DFT (PBE) predicts that ZrO$_2$ (Pbcn, orthorhombic) has a hole mass (harmonic mean over directions) of 2.496 m_e.
r2SCAN meta-GGA predicts that TaNb$_2$N$_3$ (P$\bar{6}$m2, hexagonal) has a lattice constant a of 2.949 Å, a lattice constant c of 8.645 Å, a density of 10.43 g/cm³, a mean distance to the nearest neighbour of 2.227 Å, a shortest distance from N to its first shell of neighbours of 2.225 Å and a longest distance from N to its first shell of neighbours of 2.237 Å.
SevenNet-l3i5 (machine-learned potential) gives CuPt-ordered Ga$_{0.5}$Al$_{0.5}$As (R3m, rhombohedral) (uniaxial strain ε = -2.25% along [0001]) a lowest optical phonon at the zone centre (negative if imaginary) of 67.73 cm⁻¹.
MACE-MPA-0+D3(BJ) (machine-learned potential) gives Ga4AlP5 (I-4m2) a volume of 20.2 Å³/atom.
DFT (PBE) predicts that Bi$_2$TiInO$_6$ (Amm2, orthorhombic) has a density of states within about 0.2 eV of the Fermi level of 0.330 states/eV per atom.
PET-OMat-S (machine-learned potential) predicts that VCrSe$_2$ (C2/m, monoclinic) (uniaxial strain ε = -1.2% along [010]) (remark: doubtful) has an energy relative to the unstrained cell of 0.728 meV/atom and a uniaxial stress, positive in tension of -1.095 GPa.
DFT (PBE) gives LaScF$_6$ (P2/m, monoclinic) a density of 4.061 g/cm³, a mean distance to the nearest neighbour of 2.215 Å, a lattice constant a of 4.437 Å, a lattice constant b of 4.012 Å, a lattice constant c of 6.845 Å and a β of the conventional cell of 91.46 °.
r2SCAN meta-GGA gives In3Al3N2Sb4 (P3m1) a volume of 25.2 Å³/atom.
PBE0@PBE gives BN (P$\bar{6}$m2, hexagonal) a calculated band gap of 6.42 eV. Experiment gives it an optical gap of 6.04 eV (deep-UV cryogenic micro-photoluminescence of the exciton).
MACE-MPA-0 (machine-learned potential) predicts that GdGaAl$_2$O$_6$ (Cm, monoclinic) has a volume of 11.8 Å³/atom.
DFT (PBE) gives PdAuAgSn (R$\bar{3}$m, rhombohedral) (P = 5 GPa) a density of states within about 0.2 eV of the Fermi level of 0.326 states/eV per atom.
DFT (PBEsol) gives gamma-P$_3$N$_5$ (Imm2, orthorhombic) (biaxially strained by -2.4% in the (001) plane) (remark: without LO-TO splitting) a highest zone-center phonon frequency of 1183 cm-1.